DFT results

At the DFT (PBEsol) level, orthorhombic antiperovskite Ca$_{3}$NAs (+1.5% (010) biaxial strain) shows a unit cell dimension a of 6.746 Å, a b lattice parameter of 9.376 Å, a c-axis lattice parameter of 6.745 Å, a theoretical density of 3.256 g/cm^3, an average nearest-neighbor distance ⟨d$_{NN}$⟩ of 2.522 Å and a distance from calcium to the closest atom in its first coordination shell of 2.363 Å. When Ca3NAs (Pnma) is measured, a = 6.72, b = 9.534, c = 6.725 Å (diffraction, on the paper's own axes).
At the PBE+D3(BJ) level, AlB$_{2}$N$_{3}$ (space group #164) shows a unit cell dimension a of 2.701 Å, a c-axis lattice parameter of 20.57 Å, a theoretical density of 2.315 g/cm^3 and an average nearest-neighbor distance ⟨d$_{NN}$⟩ of 1.591 Å.
At the DFT (PBE) level, TiTa4NbC6 (space group Cm) (-1.5% uniaxial strain along [010]) shows a unit cell dimension a of 10.50 Å, a b lattice parameter of 3.104 Å, a c-axis lattice parameter of 8.922 Å, a theoretical density of 11.82 g/cm^3, an average nearest-neighbor distance ⟨d$_{NN}$⟩ of 2.204 Å and a distance from carbon to the closest atom in its first coordination shell of 2.188 Å.
At the DFT (PBE) level, Pt$_{2}$PdNiGe$_{4}$ (space group #6) (1.5 GPa) shows a unit cell dimension a of 5.671 Å, a b lattice parameter of 3.647 Å, a c-axis lattice parameter of 6.126 Å, a theoretical density of 11.09 g/cm^3 and an average nearest-neighbor distance ⟨d$_{NN}$⟩ of 2.462 Å.
At the DFT (PBE) level, TaNbN2 (space group Pm) shows a unit cell dimension a of 5.912 Å, a b lattice parameter of 2.891 Å, a c-axis lattice parameter of 7.822 Å, a theoretical density of 11.45 g/cm^3, an average nearest-neighbor distance ⟨d$_{NN}$⟩ of 2.228 Å and a conventional-cell β of 100.9 °.
According to DFT (PBE), ScBi$_{2}$TiO$_{6}$ (space group #146) (-4.5% (0001) biaxial strain) has a unit cell dimension a of 5.545 Å, a c-axis lattice parameter of 14.80 Å, a theoretical density of 7.670 g/cm^3, an average nearest-neighbor distance ⟨d$_{NN}$⟩ of 2.084 Å, a distance from bismuth to the closest atom in its first coordination shell of 2.379 Å and a largest Bi–ligand distance in the first coordination shell of 2.513 Å.
According to DFT (PBE), RuPb2SbO6 (space group P4/mmm) (at 4 GPa) has a unit cell dimension a of 5.782 Å, a c-axis lattice parameter of 3.926 Å, a theoretical density of 9.278 g/cm^3, an average nearest-neighbor distance ⟨d$_{NN}$⟩ of 2.154 Å and an average nearest-neighbor distance at the 6-coordinate Ru site of 2.042 Å.
According to DFT (PBE), Cd$_{4}$Zn$_{2}$S$_{3}$Se$_{3}$ (space group #156) (-0.75% (0001) biaxial strain) has a unit cell dimension a of 4.136 Å, a c-axis lattice parameter of 20.75 Å, a theoretical density of 4.935 g/cm^3, an average nearest-neighbor distance ⟨d$_{NN}$⟩ of 2.517 Å, a distance from sulfur to the closest atom in its first coordination shell of 2.354 Å and a largest S–ligand distance in the first coordination shell of 2.568 Å.